orthorhombic nickel monosilicide (Pmmn, No. 59), dilute B solute; r2SCAN; ΔH_sol(B) 1.12 eV; heat of solution of boron at its solubility limit 1.12 eV; misfit volume of B -6.2 Å3
W (Im-3m), (110) surface; r2SCAN+rVV10; vacuum work function 4.98 eV; vs observed: work function 5.25 eV (bcc, (110) face, thermionic emission)
orthorhombic B4 Ba4 Ca1 Mn1 O28 Si8 (Fmm2, No. 42); PBE0; E_form -2.96 eV/atom
Li24PtNb7O32 (R3m); r2SCAN (remark: the magnetic order is undecided); largest local moment 0.31 μB; saturation magnetic polarisation J_s 0.02 T; magnetic energy difference ΔE = E_other − E_FM (lowest-energy other order) 0.0 meV per magnetic atom
orthorhombic Bi1 La3 O7 (Cmcm, No. 63); r2SCAN; G-modulus 65 GPa; elastic modulus (E) 167 GPa
tetragonal Cl2 F4 K2 Mn1 (I4/mmm, No. 139); r2SCAN+U+rVV10 (remark: the magnetic order is undecided); magnetic moment 0.00 Bohr magnetons per atom
SmPO4 (P21/c); r2SCAN; E_form -3.27 eV/atom; vs observed: formation enthalpy -1966 kJ/mol (monazite, powder, 298.15 K, high temperature drop solution calorimetry)
tetragonal Al1 Ga1 O6 Te1 (P4_2nm, No. 102); r2SCAN+rVV10; m_e* 0.36 m_0
orthorhombic O4 V1 W1 (Pbcn, No. 60); r2SCAN; G-modulus 116 GPa; elastic modulus (E) 299 GPa
trigonal Co7 Ni2 (P-31m, No. 162); PBEsol; E_form 0.01 eV/atom
rhombohedral Ba1 Bi1 Pb3(0001) slab (R3m, No. 160); r2SCAN (remark: on the second side of (0001), next to Ba and Pb, at a higher saddle than the lowest, with the bond at 0.88 Å); r2SCAN transition-state energy for H2 dissociation 1.31 eV
monoclinic Bi2 Pb5 S8 (C2/m, No. 12); r2SCAN; magnetic moment 0.00 Bohr magnetons per atom
orthorhombic Fe4 Tc1(100) slab (Fmmm, No. 69); r2SCAN; vacuum work function 3.89 eV
cubic Sc1 W2(210) slab (Fd-3m, No. 227); r2SCAN; surface energy γ 2.70 J/m2
rhombohedral Bi16 Gd15 O48 Sc1 (R3, No. 146); r2SCAN; density 8.60 g/cm3; energy relative to competing phases 87 meV per atom; cohesion energy 5.42 eV/atom
SrCrF4 (I4/mcm); HSE06; theoretical bandgap energy 4.31 eV
monoclinic Ge1 O5 Sc2 (C2/c, No. 15); r2SCAN; density 3.97 g/cm3; energy relative to competing phases -7 meV per atom; cohesion energy 6.39 eV/atom
monoclinic Cd15 O8 Pd1 Te8 (C2, No. 5); r2SCAN; magnetic moment 0.00 Bohr magnetons per atom
hexagonal Cu4 Ge2 Zr3 (P-62m, No. 189); r2SCAN; G-modulus 79 GPa; elastic modulus (E) 200 GPa
tetragonal Mo1 N1 Ta1(001) slab (P4/nmm, No. 129); RPBE; E_ads(H) from RPBE -0.28 eV; DFT-RPBE OH adsorption energy -0.868 eV; RPBE adsorption energy of H relative to that of OH 0.59 eV
A15 Ti3Ir(221) slab (Pm-3n, No. 223); r2SCAN; surface energy γ 2.22 J/m2
Mg2SnGeP4 (I-4), Si on P's site; the study of a defect (r2SCAN, against HSE06's band edges); ΔE_f of the defect at midgap under optimal growth conditions for its formation 2.25 eV
Ta4WGeB2 (I4/mcm), (001) surface; r2SCAN; surface energy γ 2.68 J/m2
triclinic Zn2C8O8N12H20ICl3 (P1, No. 1); HSE06+D3; volume 10.8 Å³/atom
rhombohedral I6 Li2 Zr1 (R-3, No. 148); HSE06+D3; volume 31.5 Å³/atom
orthorhombic ordered GeTe0.8Se0.2 (Imm2, No. 44); r2SCAN+rVV10; volume 26.2 Å³/atom
WMo2 (Fmmm), (001) surface; RPBE (remark: on (001), next to Mo); ΔE‡(CO* dissociation, RPBE) 1.06 eV; DFT-RPBE transition state energy for dissociative chemisorption of CO -0.47 eV; RPBE energy of CO fragments coadsorbed on neighboring sites -2.12 eV
orthorhombic As1 Ge1 Y2 (Cmcm, No. 63); r2SCAN; density 5.65 g/cm3; energy relative to competing phases 18 meV per atom; cohesion energy 5.13 eV/atom; electronic DOS g(E_F) 0.32 per eV per atom
cubic Al1 Na1 O4 Si1(201) slab (P2_13, No. 198); r2SCAN+rVV10 (remark: perhaps lowered by a distortion); surface energy γ 1.46 J/m2
monoclinic B3 Pd16(11-1) slab (C2/c, No. 15); r2SCAN; vacuum work function 4.85 eV
double perovskite tricalcium tellurate; r2SCAN; high-frequency dielectric constant ε_∞ (r2SCAN) 3.43
triclinic Ir2 Sr13 (P-1, No. 2); r2SCAN; E_form -0.14 eV/atom